DFT results

In the lab, K2ZrO3 (Pnma) shows a volume of 18.20 Å³/atom (diffraction). When K2ZrO3 (space group Pnma) is calculated with r2SCAN, the volume per atom is 17.8 Å³/atom. We ran r2SCAN on BaPo (space group Fm3̄m, cubic) and found that its ΔE (zinc blende − this structure) is 329 meV per atom. We ran r2SCAN on LaCu₄Al (space group Cmmm, orthorhombic) and found that its ρ_calc is 7.17 g/cm^3, its formation energy with respect to competing phases is -4 meV per atom, its E_coh is 4.13 eV per atom and its density of states at the Fermi energy is 0.48 per eV per atom. We ran HSE06 on Ag2CdSiTeS3 (space group Cm) and found that its calculated smallest direct gap is 1.74 eV, its ρ_calc is 4.91 g/cm^3 and its formation energy with respect to competing phases is 72 meV per atom. When NaC2H3N4·2H2O (space group P-1) is calculated with derived from diffusion Monte Carlo on cohesion (with LDA's fixed nodes) and from the RPA on formation and cohesion (on r2SCAN's orbitals), the RPA underbinding in the cohesive energy is 0.20 eV per atom. When Sr₃Pd₃Ga₂ (space group Pnma, orthorhombic) is calculated with r2SCAN, the formation enthalpy is -0.72 eV per atom. In the lab, CuMoO4 (P-1) shows a volume of 11.13 Å³/atom (diffraction). When CuMoO₄-III is calculated with r2SCAN+U, the volume per atom is 11.2 Å³/atom. We ran r2SCAN on CaMnFeGe₂ (space group I4̄m2, tetragonal) and found that its formation enthalpy is -0.38 eV per atom. When ScCrGe₂ (space group Pbam, orthorhombic) is calculated with r2SCAN, the net spin moment is 0.00 Bohr magnetons per atom. When Sc6O5 (space group C2/m) is calculated with r2SCAN, the bulk modulus is 166 GPa. Experiment gives ThCr2Si2 (I4/mmm) an ordered moment of 1.2 μB (for Cr, give or take 0.15, at 1.5 K, by neutron diffraction, on a powder). We ran r2SCAN on ThCr₂Si₂ (space group I4/mmm, tetragonal) and found that its maximum on-site magnetic moment is 3.01 Bohr magnetons, its net magnetization is 0.00 T, its magnitude of the spin polarisation P at the Fermi energy is 0.00 % and its ferromagnetic stabilization energy relative to the lowest competing magnetic order is -333 meV per magnetic atom. When a (2 2 1)-oriented surface of CaNbO₄ (space group P1̄, triclinic) is calculated with r2SCAN, the surface energy is 0.75 J/m². We ran the RPA on formation and cohesion (on r2SCAN's orbitals) on chalcopyrite CuGaS₂ and found that its formation energy from exact exchange plus RPA correlation (EXX+RPA) is -0.74 eV per atom and its RPA cohesive energy is 3.60 eV per atom. When ordered Sc₀.₁₂₅Al₀.₈₇₅N (space group Cm, monoclinic) is calculated with r2SCAN, the formation enthalpy is -1.61 eV per atom. We ran r2SCAN on a (213̄1)-oriented surface of Sr₃CaRhO₆ (space group R3̄c, rhombohedral) and found that its surface energy is 1.24 J/m². When TaNiB₂ (space group Pnma, orthorhombic) is calculated with r2SCAN, the shear modulus G is 197 GPa and the tensile modulus is 486 GPa. We ran r2SCAN on La3Mn4Sn4 (space group Immm) and found that its shear modulus G is 45 GPa and its tensile modulus is 109 GPa. We ran derived from DFT (r2SCAN) on Dion–Jacobson phase CsSr₂Nb₃O₁₀ and found that its Eg (r2SCAN starting point of G0W0) is 2.04 eV. We ran r2SCAN on LaThH₄ (space group I4₁/amd, tetragonal) and found that its ρ_calc is 7.25 g/cm^3, its formation energy with respect to competing phases is -6 meV per atom, its E_coh is 3.88 eV per atom and its density of states at the Fermi energy is 0.22 per eV per atom. We ran r2SCAN+rVV10 with independent particles and HSE06's gap, at long wavelengths on double perovskite Cs₂NaYF₆ (gap: HSE06, wavelength: 193, thickness: 500) and found that its static refractive index in the independent-particle approximation is 1.51 and its IPA birefringence Δn(0) in the static limit is 0.000. We ran r2SCAN on ZrNb₂C₂ (space group R3̄m, rhombohedral) and found that its volume per atom is 13.7 Å³/atom. We ran r2SCAN+rVV10 on a (0 4 1)-oriented surface of Hf₃Bi₂Sb (space group Cmcm, orthorhombic) and found that its work function φ is 4.16 eV. We ran r2SCAN on YMn₂Si₂ (space group I4/mmm, tetragonal) and found that its bulk modulus is 128 GPa. When GaO(OH) (α, Pnma) is measured, the optical gap is 5.27 eV (direct allowed transition, sol-gel dip-coated film on quartz, UV-VIS absorption). We ran HSE06 on beta-GaO(OH) and found that its calculated smallest direct gap is 5.21 eV.